Computed values

CaLaAlO4 (I4mm), (100) surface, 3.7 Å film | r2SCAN | valence band maximum below the vacuum level 4.77 eV
CoLi6Cl8 (I4/mmm, No. 139), Mg_Li defect, 1 in 12 | PBE | substitution energy E_sub 0.10 eV
thallium bismuth telluride (R-3m, No. 166), (11-20) slab, 9.0 Å film | MS2 | E_vac − E_CBM 3.89 eV
NbTaC2 (P-6m2, No. 187) | LAK | mean density of states in a window of roughly ±0.4 eV centred on EF 0.393 states/eV per atom
GeSi5N8 (Pm, No. 6), Al_Si defect (site 4 of 5), 20% Al | SCAN | max. atomic spin moment ms 0.121 μ_B
Sc3In, (111) film, about 8 Å thick | PBE | mean density of states in a window of roughly ±0.2 eV centred on EF 1.634 states/eV per atom
Li4OI2, atomically thin sheet | LDA | E_vac − E_CBM 1.82 eV
Fe3Ge, film, in (111) orientation,, about 8 Å thick, with Os for the outermost Fe | PBEsol | work function 4.79 eV
beta-germanium nitride (P63/m, No. 176), neutral V_N defect (site 1 of 2), 28-atom cell | PBE0 | theoretical maximum bandgap in the neighbourhood of the Fermi energy 1.083 eV | theoretical HOMO-LUMO gap 0.000 eV
wurtzite aluminum arsenide (P63mc, No. 186), Si_As defect, 1 in 24 | PBEsol | theoretical maximum bandgap in the neighbourhood of the Fermi energy 1.545 eV | theoretical HOMO-LUMO gap 0.000 eV; vs measured: undoped AlAs (F-43m): band gap 2.16 eV (298 K)
β-SbO2 (C2/c), (110) surface, 7.9 Å film | r2SCAN | theoretical band-gap energy 0.00 eV; vs measured: bulk SbO2 (Pna21): band gap 3.26 eV (powder, UV-vis absorption at room temperature)
NbTaO5 (C2/m, No. 12) | SevenNet-l3i5 (machine-learned potential) | volume 14.3 Å3/atom
AlIn5As6 (Cm), (010) surface, 6.4 Å film | PBE | E_vac − E_CBM 4.36 eV
Sn3MoS8 (R-3m, No. 166), Br_S defect (next to 3 Sn), 6.25% Br | LDA (remark: doubtful) | mean density of states in a window of roughly ±0.4 eV centred on EF 0.364 states/eV per atom
brezinaite (Cr3S4), (001) slab, 10.8 Å film | PBE | mean density of states in a window of roughly ±0.2 eV centred on EF 0.474 states/eV per atom | spin polarization around the Fermi energy 26.72 % | max. atomic spin moment ms 2.458 μ_B
bcc tantalum, (111) slab, 7.6 Å film | PBEsol | work function 3.83 eV; vs measured: work function 4 eV (bcc, single crystal, (111) face, thermionic emission)
Al3Ni3Zr2Hf (Amm2, No. 38) | PET-OMat-S (machine-learned potential) | ΔHf -0.65 eV/atom
MoSeTe (P-6m2), Sb substituting for Se, 1 in 8 | PBE+D3(BJ) (remark: doubtful) | substitution energy E_sub 1.55 eV
SnSi3C4 (Cm, No. 8) | SCAN | mean density of states in a window of roughly ±0.4 eV centred on EF 0.221 states/eV per atom
α-silicon nitride, O_N defect (site 2 of 4), 1 in 16 | B3LYP (remark: doubtful) | net spin magnetic moment per cell 0.000 μ_B | max. atomic spin moment ms 0.000 μ_B
hafnium titanate (Pmn21, No. 31), (100) slab, 5.8 Å film | PBE | γ_surf 0.34 J/m²
Sc2OSSe (P63mc, No. 186), (11-20) slab, 3.6 Å film | PBEsol | valence band maximum below the vacuum level 5.94 eV
diamond cubic silicon, (001) slab, 9.5 Å film, hydrogen-capped | PBEsol | theoretical minimum direct band gap 1.178 eV; vs measured: bulk Si (Fd-3m): smallest direct gap 3.4 eV (298 K, at Γ)
rock-salt VC (Fm-3m), Ti substituting for V, 1 in 16 | optB88-vdW (remark: doubtful: it includes the strain energy of another functional's geometry) | substitution energy E_sub -0.90 eV